First-principles data

formula	symmetry	case	experimental value	functional	calculated band gap E_g [eV]
ZnN2	I4/mmm, #139	-	-	RPBE	0.0
Y2Se2Te	I-4m2	-	-	PBE0@PBE	2.1
ScInN2	R-3m	at 12 GPa	-	PBE0	3.9
Cd4S2SeTe	Cm, #8	+3% uniaxial strain along [010], other dimensions held	-	HSE06@PBE	1.3
ordered Ga0.5Al1.5O3	R-3, #148	-1% biaxial strain in the (0001) plane	Ga0.5Al1.5O3 (alloy, R-3c): band gap 7.88 eV (film, XPS energy-loss onset)	DFT (LDA)	5.2
Ag2Cu2PF	P4mm, #99	at 15 GPa	-	DFT-r2SCAN	0.0
half-Heusler ScNiBi	-	-	-	GW (G₀W₀@PBEsol)	0.5
ZrSnSe4	P-3m1, #164	-1% biaxial strain in the (0001) plane	-	r²SCAN+D3(BJ)	0.6
In4SeS3	P1	-1.5% biaxial strain in the (001) plane	-	PBEsol+D3	0.9
ZrSi3O8	P2/m, #10	-	-	WC	1.3
wurtzite MgO	P63mc	-	MgO (rock-salt, Fm-3m): band gap 8.0 eV (approximate value)	TPSS	3.5
AlCoPtNi	Pmmm, #47	-	-	DFT-r2SCAN	0.0
Mo3Mn3Sn2	Pm, #6	-	-	DFT-r2SCAN	0.0
TiMo7	C2/m	-1% uniaxial strain along [001]	-	DFT (LDA)	0.0
CsNbWO6	Imma, #74	+4.5% biaxial strain in the (100) plane, other dimensions held	unstrained CsNbWO6 (alloy, Fd-3m): band gap 3.5 eV (diffuse reflectance)	DFT-r2SCAN	2.9
Sr2ZnTeO6	C2/m, #12	+1.5% biaxial strain in the (001) plane	unstrained Sr2ZnTeO6 (C2/m): band gap 4.14 eV (powder, 298 K, diffuse reflectance)	HSE06@PBE	3.0
WMn	Cmm2	-	-	DFT (LDA)	0.0
SiS2	P6222	-	-	GLLB-SC	3.6
Fe3CoNi2	C2/m	+2% uniaxial strain along [001]	-	DFT-r2SCAN	0.0
Si2CO6	C2, #5	-2.4% uniaxial strain along [010]	-	GW (G₀W₀@PBE)	9.5
zinc-blende CdS	F-43m	-	band gap 2.5 eV (cubic, 298 K)	DFT-PBEsol	1.0
HgSn4S5	I4/mmm, #139	on the lattice of PbSn4S5	-	DFT-PBE	0.0
Zr2GeSiO8	Cmmm, #65	-	-	PBE0@PBE	3.9
Ba2In2O5	Pmm2	-	Ba2In2O5 (Ima2): optical gap 2.94 eV (at an unstated temperature, by diffuse reflectance spectroscopy, on a polycrystal)	HSE06@PBE	1.9